Calculated properties

[HSE06@PBE] As2S3, atomically thin sheet, in-plane uniaxial ε = -1%, ⊥ shortest lattice translation: electron affinity = 3.45 eV
[HSE06 hybrid DFT] 8H-ZnS [P63mc]: calculated smallest direct gap = 3.496 eV [expt.: band gap 3.83 eV (8H)]
[r2SCAN meta-GGA] Li3Ag2F5 [Immm], +1.6% biaxial strain in the (001) plane, other dimensions held: mean electron effective mass = 0.93 electron masses
[DFT-LDA] h-ScN [#194]: calculated smallest direct gap = 1.013 eV [expt.: ScN (rock-salt, Fm-3m): smallest direct gap 2.1 eV]
[rSCAN] InGa2AlO6 [#8] (remark: doubtful: it includes the strain energy of another functional's geometry): formation energy = -2.34 eV per atom
[DFT (PBE)] InSc2AlN4 [#119]: formation energy = -1.04 eV per atom
[DFT (PBEsol)] rutile SnO2: volume = 12.2 Å³ per atom [expt.: volume 11.91 Å³/atom (diffraction)]
[DFT (PBEsol)] CaMgW2Se8 [I-4]: volume = 26.1 Å³ per atom